First-principles data

formula; symmetry; system; measured; method; remark; result
75R-SiC; -; -; volume 10.36 Å³/atom (diffraction); MS-B86bl; -; average volume per atom 10.5 Å³/atom
CuHg2InS4; #8; -2.4% (100) biaxial strain; -; N12; -; "strain-induced change in total energy 9.409 meV per atom; average in-plane normal stress (+ tensile, − compressive) -2.530 GPa"
In3Al2N4Sb; R3m; at 4.5 GPa; -; rSCAN; -; DOS within ~0.2 eV of E_F 0.128 states/eV per atom
ScGa2AlN4; #6; -; -; DFT-r2SCAN; doubtful; direction-averaged hole mass m_h (harmonic mean) 0.654 m₀